DFT results

Nb1 Ta2 W8 (C2/m) by r²SCAN+SOC → DOS within ~0.4 eV of E_F 0.400 states/eV per atom
HfWAg (P4/nmm), on the lattice of HfTaAg by DFT-HSE06 → computed energy band gap 0.00 eV
Ag1 Sb1 Te2 (R3̄m) by DFT-PBEsol → mean atomic volume 26.9 Å^3/atom [experiment: Ag1 Sb1 Te2 (P4/mmm): volume = 27.91 Å³/atom (293 K, diffraction)]
Ag2 Pb2 Sr1 (P4/nmm) by DFT (LDA) → mean atomic volume 25.6 Å^3/atom
As1 F1 Se1 (P6₃mc) by TASK → CBM effective mass 0.23 m₀
C2 Si1 Ta1 (P4̄m2) by DFT-PBEsol → mean atomic volume 12.2 Å^3/atom
TiRuRhAl (F-43m) by PET-OMat-S (machine-learned potential) → speed of sound (longitudinal, polycrystalline) 6.495 km/s, polycrystalline shear wave velocity 3.639 km/s, Debye temperature (elastic) 499.2 K
ordered HfS₀.₂Se₁.₈ (P3m1) by rVV10 → C33 43.19 GPa, C44 11.02 GPa, Poisson's ratio (Hill) 0.234, m_h* (harmonic average over directions) 0.271 m₀
Al1 Mg1 Pd6 (P4/mmm) by PET-OMAD-S (machine-learned potential) → G_Hill 41.09 GPa, Young's modulus (Voigt–Reuss–Hill average) 113.2 GPa, C11 173.1 GPa, C12 139.8 GPa, C13 145.0 GPa, C33 177.4 GPa
Al1 Ga1 Mg6 Pd2 (Pmm2), uniaxial [010] strain of +1% by DFT-PBEsol → mean atomic volume 19.1 Å^3/atom
Ga1 O4 Sb1 (Pnc2) by PET-OMat-S (machine-learned potential) → mean atomic volume 11.1 Å^3/atom
Fe1 Sc1 Si1 (Pnma) by DFT-r2SCAN → formation energy -0.53 eV per atom
Ga1 Rh2 U2 (P4/mbm) by DFT-PBEsol → DOS within ~0.2 eV of E_F 2.193 states/eV per atom, spin polarisation of the electronic states near the Fermi level 48.01 %, G_Hill 33.87 GPa, Young's modulus (Voigt–Reuss–Hill average) 94.43 GPa, C11 189.5 GPa, C12 107.8 GPa
anatase TiO₂ by MS0 → mean atomic volume 11.5 Å^3/atom [experiment: volume = 11.17 Å³/atom (diffraction)]
PdPtNi2Si4 (P1), P1 order with 33% unlike pairs by MACE-MPA-0 (machine-learned potential) → ΔE relative to the Pm configuration -1.414 meV per atom
Fe1 Ge1 Na2 S4 (C2), magnetic ordering: UUD by SOGGA → highest spin magnetic moment among all atomic sites 3.131 Bohr magnetons, energy relative to the FM-initialized state 2.459 meV per Fe atom
Fe4 Mo1 Ti6 W1 (I4/mmm) by DFT-PBEsol → DOS within ~0.4 eV of E_F 0.705 states/eV per atom
Mg2 S4 Sn1 (I4̄2m), ε_biax = +2.4% in the (100) plane by DFT-r2SCAN → strain energy per atom 3.363 meV per atom, half-trace of the in-plane stress tensor (compression negative) 0.888 GPa
Ca2PtPdPb4 (Amm2), on the lattice of Ba2PtPdPb4 by DFT-r2SCAN → DOS within ~0.2 eV of E_F 0.427 states/eV per atom
B4 Ta1 W2 (Immm) by DFT (LDA) → formation energy -0.56 eV per atom
Al1 Cr2 Na1 O8 (C2/m) by DFT-r2SCAN (remark: doubtful) → m_h* (harmonic average over directions) 1.913 m₀
Nb2 Pt1 Te6 (C2/m) by r²SCAN+D3(BJ) → mean atomic volume 26.4 Å^3/atom
Te (Pm-3m), at 3 GPa by vdW-DF3-opt2 → DOS within ~0.2 eV of E_F 0.528 states/eV per atom, average v_F 16.43 10⁵ m/s
As1 Ga4 N1 P2 (Cm), uniaxial [001] strain of -3% by DFT-PBEsol → strain energy per atom 7.255 meV per atom, uniaxial stress (tension positive) -4.163 GPa
CoNi2Pd (P4/mmm), +2% biaxial strain in the (001) plane, other dimensions held by PBEsol+DMFT → highest long-lived on-site d-electron moment in the paramagnetic (PM) phase 1.489 Bohr magnetons, maximum equal-time d-shell moment 1.837 Bohr magnetons, mass enhancement m*/m 3.502
In2 O2 Sc1 Y5 (Amm2) by MACE-MPA-0 (machine-learned potential) (remark: without LO-TO splitting) → highest Γ-point phonon frequency 261 1/cm
Mg3 Pb3 S2 Se4 (Cm) by SevenNet-l3i5 (machine-learned potential) → bulk elastic modulus 29 GPa
Mn3FeNi4 (I4/mmm) by DFT-r2SCAN → computed energy band gap 0.00 eV
Al1 B2 In1 P4 (P3m1), ε_biax = -3% in the (0001) plane by DFT-HSE06 → DOS within ~0.2 eV of E_F 0.093 states/eV per atom
C₂H₄P₄ (Cc), 1.5 GPa by DFT (LDA) → CBM effective mass 0.91 m₀
ordered InTe₀.₅Se₀.₅ (P3m1) by rev-vdW-DF2 → formation energy -0.37 eV per atom
Cd₂ZnC₁₀N₄O₈H₁₄Cl₄ (P1̄) by DFT-HSE06 → formation energy -0.67 eV per atom